First-principles data

MnRb2Se2 (Ibam), neutral vacant rubidium site, periodic cell with 30 atoms | HSE06 (remark: not the ground state) | calculated largest gap near E_F: 2.271 eV | calculated electronic gap between occupied and empty levels: 0.087 eV | total spin moment per cell: 29 μB | largest atomic spin magnetic moment: 4.464 μB
Al2Fe3Si3 (P-1), carbon at the silicon position (7-fold site), x_C = 16.7% | HSE06 | calculated largest gap near E_F: 1.255 eV | calculated electronic gap between occupied and empty levels: 1.255 eV [lab value: undoped Al2Fe3Si3 (P-1): band gap = 0.18 eV (polycrystal, Arrhenius plot of resistivity)]